First-principles data

crystal  space group  case  experimental value  functional  remark  result
Li₂KSbSe₃S  Cm  -  -  r²SCANh  -  calculated minimum vertical band gap 2.219 eV
Au₃Pt₂  R3̄m  biaxially strained by +2% in the (0001) plane  -  HSEsol  -  calculated Eg 0.00 eV
V₂BaP₂  I4/mmm  -  -  GGA-PBEsol  -  average volume per atom 19.0 Å³/atom
AgKC₂  P4/mmm  biaxially strained by -0.75% in the (110) plane  -  LDA  -  average volume per atom 21.7 Å³/atom
AlGaSc₂N₄  P4mm  -  -  HSE  -  average volume per atom 10.2 Å³/atom
AuRbS  P6̄m2  -  -  HSE  doubtful: it includes the strain energy of another functional's geometry  ΔHf -0.64 eV atom⁻¹
Sr₄As₂O  I4mm  -  -  DD-RSH-CAM+SOC  -  calculated minimum vertical band gap 2.007 eV
InLuY₂O  P4/mmm  -  -  mBEEF  -  DOS within ~0.2 eV of EF 0.640 states/eV per atom
S  Cmme  external pressure of 2 GPa  S (Fddd) at ambient pressure: volume = 26.15 Å³/atom (293 K, diffraction)  HSE06+D3  -  average volume per atom 22.2 Å³/atom
POF  Pna2₁  -  -  rVV10  without LO-TO splitting  highest optical phonon frequency at Γ 856 cm⁻¹
omega-phase Nb  -  -  Nb (phase not stated): band gap = 0 eV (a metal, no gap)  HSEsol  -  calculated Eg 0.00 eV
NiCs₂F₆  Fm3̄m  -  -  HSE  -  calculated minimum vertical band gap 4.517 eV
Rh₅Mg  R32  biaxially strained by -2.4% in the (0001) plane  -  HSE  -  average volume per atom 13.4 Å³/atom
PdTi₂Zr  P4/mmm  -  -  GGA-PBEsol  without LO-TO splitting  highest optical phonon frequency at Γ 257 cm⁻¹
BiBaO₂I  I4mm  -  BiBaO2I (Cmcm): volume = 24.69 Å³/atom (diffraction)  HSE  -  average volume per atom 24.8 Å³/atom
Ta2ZrAsP2  Amm2  -  -  HSE  doubtful: it includes the strain energy of another functional's geometry  ΔHf -1.02 eV atom⁻¹
InTi₂LuC  P4/mmm  constrained to the ScTi₂InC lattice  -  LDA  -  DOS within ~0.2 eV of EF 0.632 states/eV per atom
CaRhSn5  P4/mmm  -  -  SevenNet-l3i5 (machine-learned potential)  -  ΔHf -0.40 eV atom⁻¹
In₂AgLiSeS₃  P1  -  -  LDA  doubtful: it includes the strain energy of another functional's geometry  ΔHf -0.70 eV atom⁻¹
PbSn₂Si₅  Cm  -  -  vdW-DF3-opt2  -  average volume per atom 25.9 Å³/atom
TaLaBa₂O₆  R3̄  biaxially strained by -3% in the (0001) plane  -  HSEsol  -  calculated Eg 4.97 eV
In₂SbBi  P4̄m2  -  -  GGA-PBEsol  without LO-TO splitting  highest optical phonon frequency at Γ 165 cm⁻¹
In₂Hf₄CO  P3̄m1  -  -  GGA-PBEsol  without LO-TO splitting  highest optical phonon frequency at Γ 619 cm⁻¹
Ni₄MoReTi₆  I4/mmm  -  -  GGA-PBEsol  doubtful: the cell and its end members may not have kept one structure  alloy formation enthalpy from the P4/mmm parent compounds Ti₃MoNi₂ and Ti₃ReNi₂ -3.661 meV/atom